Crystal, Space group, Case, Functional, Remark, Result, lab value
Nb3 Ru1, "Pm-3n, No. 223", -, PBEsol+DMFT, -, largest lasting moment of a d shell in the paramagnet 0.072 μB; largest instantaneous moment of a d shell 1.725 μB; mass enhancement of the quasiparticles 1.107, -
Ca2Au2AsSb, P3m1, +2% biaxial strain in the (0001) plane, MN15-L, -, calculated band gap 0.0 eV, -
B2 TiCo, "Pm-3m, No. 221", -, r2SCAN meta-GGA, -, lattice constant a 2.987 Å; density 6.654 g/cm³; mean distance to the nearest neighbour 2.587 Å, "a = 2.986 Å (powder, X-ray diffraction)"
Ba2 In1 O1 Sr1, "P4/mmm, No. 123", -, HSEsol, -, elastic constant C33 68.69 GPa; elastic constant C44 27.49 GPa; Poisson's ratio (Hill average) 0.252; longitudinal speed of sound in a polycrystal 3.552 km/s; transverse speed of sound in a polycrystal 2.046 km/s; elastic Debye temperature 216.3 K, -
Ni3 Rh4, "Cm, No. 8", -, optB88-vdW, doubtful: it includes the strain energy of another functional's geometry, formation energy 0.1 eV per atom, -
iron(III) iodide (FeI3), "P63/mcm, No. 193", in the RuI3 lattice, SCAN, doubtful, density of states within about 0.2 eV of the Fermi level 0.529 states/eV per atom, -
Hg1 In1 La1 Te3, "Cmcm, No. 63", -, HSE06 hybrid DFT, -, volume 35 Å³ per atom, -
Ti2SiN, R-3m, -, PET-MAD-S 1.6 (machine-learned potential), -, formation energy -1.3 eV per atom, -
Au5 Nb1 V4, "P4/mmm, No. 123", -, BEEF-vdW, -, volume 16 Å³ per atom, -
Ca1 Co1 Ge1, "P4/nmm, No. 129", -, SevenNet-l3i5 (machine-learned potential), doubtful: it relaxed to a cell whose proportions differ from the given one's by over 8%; without LO-TO splitting, highest zone-center phonon frequency 253 cm⁻¹, -
YCoF6, R-3, on the lattice of InCoF6, r2SCAN meta-GGA, -, spin polarisation near the Fermi level -100 %; largest spin moment on one atom 3.246 μB, -
sulfur dioxide (SO2), "P21, No. 4", at p = 0.5 GPa, HSE06+D3, -, calculated smallest direct gap 4.828 eV, -
Hf1 Se6 V1 Zr1, "R3, No. 146", in the HfZrTaSe6 lattice, r²SCAN+D3(BJ), -, net magnetic moment 0.1 μB per atom, -
Co1 Ir1 Ni6, "P4/mmm, No. 123", -, r²SCAN-L, -, calculated band gap 0.0 eV, -
Cl5 Mo1 O1 Rb2, "I4mm, No. 107", "(110) plane strained biaxially by +2%, remaining dimensions unchanged", OFR2, doubtful, mean electron effective mass 2.14 electron masses, -
Al3CdBi, P21/m, -, DFT (PBEsol), -, density 6.423 g/cm³; mean distance to the nearest neighbour 2.857 Å; lattice constant a 4.061 Å; lattice constant b 4.069 Å; lattice constant c 12.59 Å; β of the conventional cell 90.59 °, -
FeMn, Pm-3m, -, LDA (VWN), -, density of states within about 0.2 eV of the Fermi level 1.254 states/eV per atom; mean Fermi velocity 2.991 10⁵ m/s; spin polarisation near the Fermi level 48.23 %, -
Au2 Cd1 Ge1 Se2 Te2, "Fmm2, No. 42", -, DFT-LDA, -, density of states within about 0.2 eV of the Fermi level 0.142 states/eV per atom, -
V2SSe3, Pmn21, +1.5% biaxial strain in the (001) plane, r²SCAN+rVV10, -, net magnetic moment 0.4 μB per atom, -
Cu6 Ni1 Pt1, "P4/mmm, No. 123", -, vdW-DF-cx, -, density of states within about 0.2 eV of the Fermi level 0.504 states/eV per atom, -
ordered Ta0.8Nb0.2W, "P4/mmm, No. 123", -, r²SCAN+rVV10, -, volume 17 Å³ per atom, -
ordered TiTa0.5Nb0.5CoAl5, "I4/mmm, No. 139", -, r2SCAN meta-GGA, -, density of states within about 0.4 eV of the Fermi level 0.677 states/eV per atom; shear modulus (Hill average) 89.13 GPa; Young's modulus (Hill average) 220.4 GPa; elastic constant C11 318.2 GPa; elastic constant C12 32.06 GPa; elastic constant C13 76.87 GPa, -
Ag2 Bi2 Cu1 Fr3, "C2/m, No. 12", in the Fr3CuAg2Sb2 lattice, HSE06 hybrid DFT, -, mean distance to the nearest neighbour 3.174 Å; mean distance from the Bi site to its 3 nearest neighbours 2.721 Å, -
C1 Mo1 N1 Ti1, "R3m, No. 160", at p = 3 GPa, DFT (PBEsol), -, volume 10 Å³ per atom, -
L12 PtNi3, -, (111) in-plane biaxial strain of -1%, PBEsol+SOC, doubtful, net magnetic moment 0.5 μB per atom, "unstrained PtNi3 (Cu3Au type (L1_2), ordered, Pm-3m): saturation moment per atom = 0.38 μB (annealed, ordered; extrapolated to 0 K)"
Al4 As3 Cd1 Sb1 Se1, "Pm, No. 6", "(100) plane strained biaxially by +2.25%, remaining dimensions unchanged", PBE0-1/3, -, calculated smallest direct gap 2.600 eV, -
S4 Te2 Zr3, "P3m1, No. 156", at p = 1.5 GPa, MS0, -, density of states within about 0.2 eV of the Fermi level 0.233 states/eV per atom, -
manganese tetraboride (MnB4), "Immm, No. 71", (100) in-plane biaxial strain of -1.2%, v2-sregTM, -, net magnetic moment 0.1 μB per atom, -
As1 Bi1 O5 Pb1, "P-1, No. 2", -, HSE06 hybrid DFT, -, mean electron effective mass 0.64 electron masses, -
SFMO (Sr2FeMoO6), "P4/mmm, No. 123", -, vdW-DF, -, net magnetic moment 0.3 μB per atom, "Sr2FeMoO6 (double perovskite, I4/m): saturation moment per atom = 0.35 μB (bulk, reduced by Fe/Mo anti-site disorder)"
Mo1 S2 Se2 Sn1, "C2/m, No. 12", -, PBEsol+DMFT, -, calculated band gap 0.0 eV, -
ordered Sc2Cd0.5Zn0.5Cu, "R-3m, No. 166", -, DFT-LDA, -, density of states within about 0.2 eV of the Fermi level 0.891 states/eV per atom, -